PBE predicts that M'-TaGdO4 has a calculated E_gap of 3.33 eV.
SCAN predicts that SC16 AlAs has an energy relative to wurtzite of 166.7 meV per atom.
rSCAN gives periclase (MgO) (-3% [111] uniaxial strain) a reciprocal of the direction-averaged inverse hole effective mass of 0.878 m0.
vdW-DF-cx predicts that cubic HgY in #221 (under biaxial strain of +1% in the (001) plane) has a mean atomic volume of 24.3 A^3/atom. As measured, unstrained HgY (Pm-3m) has a volume of 24.96 Å³/atom (diffraction).
MACE-MPA-0 (machine-learned potential) gives tetragonal ZrTaBa2O6 in #123 a softest optical mode frequency at q = 0 (negative if unstable) of 76.78 cm-1.
PET-OMat-S (machine-learned potential) gives In3GaBN5 in R3m a mean atomic volume of 13.2 A^3/atom.
r2SCAN predicts that hexagonal NbTaTe4 in #187 has a D(E) averaged from about 0.2 eV below to about 0.2 eV above E_F of 0.926 states/eV per atom.
PW91 predicts that bcc Mo has a D(E) averaged from about 0.2 eV below to about 0.2 eV above E_F of 0.646 states/eV per atom, a mean Fermi velocity ⟨v_F⟩ of 7.672 10⁵ m/s, a VRH shear modulus G of 114.7 GPa, a modulus of elasticity (Hill average) of 299.5 GPa, an elastic constant C11 of 452.6 GPa and an elastic constant C12 of 159.9 GPa. In the lab, Mo (Im-3m) shows a shear modulus of 126 GPa (polycrystal, 293 K), a Young's modulus of 331 GPa (wire), a C11 of 466.1 GPa (bcc, single crystal, 300 K) and a C12 of 163 GPa (body-centered cubic, quoted earlier experiment).
PBEsol predicts that a sheet of Sc2Sb2SeS3Te2 has a softest optical mode frequency at q = 0 (negative if unstable) of 59.81 cm-1.
r2SCAN+rVV10 predicts that hexagonal ReMoSe4 in #187 has a magnetization M of 0.16 μB/atom.
PBE predicts that an atomically thin sheet of W2SSe3 (+1% in-plane biaxial strain) has an average nearest-neighbor distance of 2.530 Å, a thickness between the outermost atoms of 3.816 Å, a min. W–1NN distance of 2.476 Å and a maximum distance from W to its first-shell neighbors of 2.838 Å.
PBE predicts that orthorhombic Rh2Cr2Tm in #70 has a lattice parameter a of 4.963 Å, a unit cell dimension b of 10.27 Å and a lattice constant c of 13.99 Å.